Calculated properties

Formula & Space group & Case & Functional & Remark & Result & measured \\
\hline
monoclinic BiSbTe4 & Cm & temperature: 600, bands: hse06, carriers: electrons, doping: 19 & strained cells' stresses (r2SCAN+rVV10) & - & longitudinal modulus, as AMSET was given it 39 GPa & - \\
cubic ReW2Ta & Fm-3m & - & HSE06 & - & volume 15.9 Å³ per atom & - \\
orthorhombic VMnAgO5 & Pbam & - & r2SCAN+U & - & largest atomic moment 2.63 μB; magnetisation 0.00 T; lead of parallel spins over the best other order -8 meV per magnetic atom & - \\
trigonal GaCu2La3O9 & P-3c1 & - & r2SCAN+U with the gap of HSE06, with independent particles & - & film's extinction coefficient k at 365 nm 1.92; film's refractive index n at 365 nm 1.95 & - \\
Zr3WS8 & P312 & - & r2SCAN+rVV10 & - & theoretical band gap 0.45 eV & - \\
rhombohedral trifluorosulfonium tetrafluoroborate & R3 & - & HSE06+D3 & - & theoretical least direct gap 7.98 eV; density 1.76 g/cm³; energy above competing phases 16 meV/atom & - \\
cubic Ti3ScN4 & Pm-3m & spin-orbit: if heavy & phonons alone in r2SCAN, at 300 K & - & phonon-limited resistivity at 300 K in r2SCAN, with any correction for spin-orbit coupling 18.77 μΩ cm; mean free path of electrons at 300 K in r2SCAN, with any correction for spin-orbit coupling 4.2 nm & - \\
trigonal HgCuCsSiTe4 & P31 & temperature: 300 & Boltzmann equation in PET-MAD, on a structure that the potential relaxed and DFT didn't & - & mean lattice thermal conductivity at 300 K by the Boltzmann equation in a learned potential 0.35 W/(m K); lattice thermal conductivity in its best direction at 300 K by the Boltzmann equation in a learned potential 0.39 W/(m K); lattice thermal conductivity in its worst direction at 300 K by the Boltzmann equation in a learned potential 0.33 W/(m K); ratio of the best direction's lattice thermal conductivity to the worst's at 300 K by the Boltzmann equation in a learned potential 1.16; mean lattice thermal conductivity with one isotope of each element at 300 K by the Boltzmann equation in a learned potential 0.35 W/(m K); mean width of the phonons, as a share of their frequency, at 300 K by the Boltzmann equation in a learned potential 7.19 % & - \\
orthorhombic AuPd2Zn4AgO8 (021) & Pmmm & - & r²SCAN & may be polar & surface energy 1.03 J/m² & - \\
cubic Cu4MnGd & F-43m & - & r²SCAN & the magnetic order is undecided & largest atomic moment 7.10 μB; magnetisation 0.00 T; size of the spin polarisation at Fermi level 0.00 %; lead of parallel spins over the best other order -16 meV per magnetic atom & - \\
hexagonal W7Te6S8 & P-6 & - & r2SCAN+rVV10 & - & density 8.10 g/cm³; cohesive energy 5.22 eV/atom & - \\
hexagonal BeLiP & P63mc & bands: r2scan, direction: fastest, kelvin: 300, field: 100, length: 50 & Monte Carlo on r2SCAN's valleys & - & maximum drift velocity of electrons 1.42 10⁷ cm/s; field at which electrons reach 90% of their maximum velocity 190 kV/cm; fall of the electrons' velocity between the field of its maximum and twice that field 11 %; drift velocity of electrons at 100 kV/cm 1.05 10⁷ cm/s; mean energy of electrons at 100 kV/cm 0.082 eV; mean velocity of electrons over their first 50 nm at 100 kV/cm 1.00 10⁷ cm/s & - \\
cubic BeNiSi & F-43m & - & r²SCAN & - & logarithmic mean energy of the phonons that couple in r2SCAN 14.6 meV; London penetration depth without defects in r2SCAN 32 nm; coherence length without defects in r2SCAN 55 nm; spread of the superconducting gap over the Fermi surface in r2SCAN 27 %; product of λ and the phonons' mean square energy in r2SCAN 656 meV²; depairing current density without defects 173 MA/cm² & - \\
trigonal V2Ga4O9 & P-3c1 & - & r2SCAN+U & - & density 5.89 g/cm³; energy above competing phases 41 meV/atom & - \\
monoclinic Pd9Sr2Sb3 & C2/c & - & r2SCAN, with independent particles & - & film's extinction coefficient k at 365 nm 2.14; film's refractive index n at 365 nm 1.83 & - \\
chalcopyrite copper thiogallate & I-42d & - & HSEsol & - & theoretical least direct gap 2.20 eV; density 4.47 g/cm³; energy above competing phases -115 meV/atom & band gap 2.47 eV (295 K, E0(A) transition), density 4.35 g/cm³ (chalcopyrite) \\